ordered Ta0.5Nb0.5P (#25), ordered, space group Pmm2, 38% unlike pairs by PET-OMAD-S (machine-learned potential) => volume 16 Å^3/atom
ordered W0.25Mo0.75O3 (#6), [100] axis strained uniaxially by -1.5% by rVV10 => hole effective mass (harmonic mean over directions) 1.734 m_e, strain energy 1.547 meV/atom, uniaxial stress (+ tensile, − compressive) -2.616 GPa
HfSiC2 (#186) by DFT-PBE => E_f 0.0 eV atom⁻¹
Ga4TeSe2S (P3m1) by PBE+D3(BJ) => elastic stiffness c33 35.33 GPa, elastic stiffness c44 10.38 GPa, ν_VRH 0.241
Sc2PCl3 (#123), [110] axis strained uniaxially by +3% by DFT-PBEsol => volume 22 Å^3/atom
ordered Ta0.25Nb0.75N (#187), +1.5% equibiaxial strain in (0001) by SCAN (remark: doubtful) => DOS within ~0.2 eV of E_F 0.074 states/eV per atom
AgLi7O4 (#8), lattice parameters set to NaLi7O4 values by DFT-PBEsol => calculated energy band gap 2.2 eV
ordered Ba0.8Ca0.2ZrO3 (#65), [001] axis strained uniaxially by -1% by PET-OMat-S (machine-learned potential) => volume 15 Å^3/atom
ordered Sn0.5Ge0.5O, ultrathin sheet by HSEsol => calculated energy band gap 2.8 eV
Co2Pd (#164) by DFT-PBE => volume 13 Å^3/atom
Hf2Nb2N3 (#160) by DFT-PBEsol => theoretical density 11.22 g/cc, nearest-neighbor distance averaged over all atoms 2.200 Å, cell length a 3.106 Å, unit-cell edge length c 31.06 Å, mean bond length between the Nb site and its 6 nearest neighbours 2.215 Å
wurtzite CdSe (P63mc) by HSE06@PBE => calculated energy band gap 1.3 eV [experiment: band gap 1.73 eV (wurtzite, at Γ)]
orthorhombic La2Ti2O7 (#36), +1% equibiaxial strain in (001) by DFT-PBEsol => volume 13 Å^3/atom [experiment: unstrained La2Ti2O7 (P21): volume 12.65 Å³/atom (diffraction)]
HfSi5N8 (I-4) by rev-vdW-DF2 => E_f -1.2 eV atom⁻¹
Cs3YBr6 (#225) by DFT-r2SCAN => cell length a 12.32 Å, theoretical density 3.438 g/cc, nearest-neighbor distance averaged over all atoms 3.156 Å, min. Cs–1NN distance 3.379 Å, distance from cesium to the furthest atom in its first coordination sphere 4.365 Å
LiZnSb (#129) by DFT-r2SCAN => theoretical density 5.151 g/cc, nearest-neighbor distance averaged over all atoms 2.783 Å, cell length a 4.280 Å, unit-cell edge length c 6.830 Å, mean bond length between the Li site and its 9 nearest neighbours 3.064 Å [experiment: LiZnSb (GaGeLi type, P63mc): density 5.222 g/cm³]
PbCdSSe (#156), under uniaxial strain of +1% in the [11-20] direction, other dimensions fixed by SCAN => calculated minimum direct band gap 1.090 eV
MoSeTe (#164) by r²SCAN+rVV10 => calculated energy band gap 0.5 eV
rutile FeF2 (P42/mnm) by DFT-r2SCAN => theoretical density 4.326 g/cc, nearest-neighbor distance averaged over all atoms 1.977 Å, cell length a 4.653 Å, unit-cell edge length c 3.328 Å, mean bond length between the Fe site and its 6 nearest neighbours 2.072 Å [experiment: density 4.28 g/cm³ (rutile), a = 4.7, c = 3.31 Å (rutile)]
Co3Pd (#164), [0001] axis strained uniaxially by -3% by DFT-PBEsol => volume 11 Å^3/atom
HgCr2O5 (#63) by PBE+U => volume 15 Å^3/atom
TiW (#221) by DFT-PBE => volume 16 Å^3/atom
Sn2Pb3Si3 (#6) by DFT-r2SCAN => mean bond length between the Pb site and its 4 nearest neighbours 2.861 Å
Cs2NaInI6 (#123), pressurized to 1 GPa by PET-MAD-S 1.6 (machine-learned potential) => volume 42 Å^3/atom